First-principles data

| crystal | symmetry | case | functional | result | measured |
|---|---|---|---|---|---|
| La2Ti2O7 | P21 | interstitial Zn | the study of a defect (r²SCAN, against HSE06's band edges, with one trapped carrier's self-interaction removed) | defect formation energy (DFE) with E$_F$ at the center of the band gap, under defect-favoring growth conditions -0.87 eV; interstitial E$_f$ at E$_F$ = E$_g$/2 (elemental chemical potential) -0.87 eV | - |
| ScAu$_4$ | I4/m | - | MS2 | density ρ 16.04 g/cc; DOS at E$_F$ 0.28 per eV per atom | - |
| Cu2CdGeTe2S2 | Pmn21 | - | DFT (r2SCAN) | shallow-donor binding energy in the hydrogenic effective-mass approximation 11.3 meV; hydrogenic donor radius 51.9 Å; static dielectric constant for point-charge screening 12.2 | - |
| orthorhombic cesium silver niobium selenide (Cs2AgNbSe4) | No. 70 | - | r²SCAN+rVV10 | density ρ 4.70 g/cc; decomposition energy ΔE$_d$ (compound minus competing phases) -24 meV per atom; cohesive energy 3.90 eV atom⁻¹ | - |
| CsLa$_3$O$_5$ | Pnma | - | hybrid DFT (HSE06) | computed band-gap energy 4.9 eV | - |
| Sc$_3$SbSe$_2$ | C2/c | - | DFT (r2SCAN) | density ρ 5.20 g/cc; decomposition energy ΔE$_d$ (compound minus competing phases) 42 meV per atom; cohesive energy 4.85 eV atom⁻¹; DOS at E$_F$ 0.52 per eV per atom | - |
| Na$_8$Sr | I4/mmm | - | DFT (r2SCAN) | density ρ 1.25 g/cc; decomposition energy ΔE$_d$ (compound minus competing phases) 23 meV per atom; cohesive energy 1.14 eV atom⁻¹; DOS at E$_F$ 0.56 per eV per atom | - |
| sarabauite (CaSb$_{10}$O$_{10}$S$_6$) | - | - | hybrid DFT (HSE06) | average volume per atom 21 Å3/atom | volume 19.86 Å³/atom (diffraction) |